Computed values

When cubic Cu4AgDy (space group F-43m, No. 216) ((111) in-plane biaxial strain of -2%) is calculated with DFT (PBEsol), the cell parameter a is 6.985 Å, the volumetric mass density is 10.24 g/cm^3, the average nearest-neighbor distance ⟨d_NN⟩ is 2.578 Å, the smallest first-neighbour distance of silver is 2.864 Å, the maximum distance from Ag to its first-shell neighbors is 3.082 Å and the ε_zz (z normal to the (111) plane) is 2.008 %. As measured, unstrained Cu4AgDy (AuBe5 type, F-43m) has a = 7.112 Å (powder, X-ray diffraction). We ran DFT (r2SCAN) on orthorhombic LaYO3 (lanthanum yttriate) (space group Imma, No. 74) and found that its V/N is 15 Å³/atom. When anti-K2NiF4-type Bi2Ca4O is calculated with LAK, the hole conductivity effective mass (directional harmonic mean) is 0.204 m_e. When beta1-AlCu3 ((110) in-plane biaxial strain of +1.5%) is calculated with DFT (PBEsol), the V/N is 12 Å³/atom. We ran DFT (PBEsol) on SnSiN2 (space group Ima2) (at 10 GPa) and found that its V/N is 12 Å³/atom. When tetragonal Al4NiTiRu2 (space group P4mm, No. 99) is calculated with AM05, the density of states within about 0.2 eV of the Fermi energy is 0.659 states/eV per atom. We ran DFT (r2SCAN) on monoclinic Pb4PSbBr2 (space group P2/m, No. 10) and found that its formation enthalpy is -0.5 eV per atom. When cubic Ti3Al (trititanium aluminide) (space group Pm-3n, No. 223) is calculated with r²SCAN+SOC, the V/N is 17 Å³/atom. Measurements on Ti3Al (P63/mmc) find a volume of 16.72 Å³/atom (300 K, diffraction). We ran hybrid DFT (HSE06) on stannite CdCu2SiTe4 (space group I-42m, No. 121) ((100) in-plane biaxial strain of -1.5%) and found that its calculated E_gap is 1.3 eV. We ran r²SCAN+D3(BJ) on triclinic C5H5N3O (space group P-1, No. 2) (under 8 GPa pressure) and found that its V/N is 7 Å³/atom. As measured, C5H5N3O (P-1) at ambient pressure has a volume of 9.62 Å³/atom (122 K, diffraction). We ran r²SCAN+D4 on C8O4Te2 (space group Pnnm) (remark: without LO-TO splitting) and found that its highest Γ-point phonon frequency is 1832 cm-1. We ran DFT (PBEsol) on Cs2S5 (space group C2/m) and found that its Debye temperature (elastic) is 179.8 K.